Sb₂O₅ (antimonic oxide) [C2/c] was studied in optB86b-vdW, where its volume equals 11.8 Å³/atom. Experiment gives it a volume of 11.37 Å³/atom (diffraction).
Within r2SCAN, Li2O [Fm-3m] is found to have a volume of 8.0 Å³/atom. Measurements on it find a volume of 8.19 Å³/atom (diffraction).
1T-titanium(IV) selenide was studied in HSEsol (remark: without LO-TO splitting), where its ω_max(Γ) equals 328 cm⁻¹.
Ba₃InS₄Cl [I4/mcm] was studied in vdW-DF2, where its cell parameter a equals 8.604 Å and its cell parameter along the c axis equals 14.863 Å. Experiment gives it a = 8.361, c = 14.381 Å (296 K, diffraction).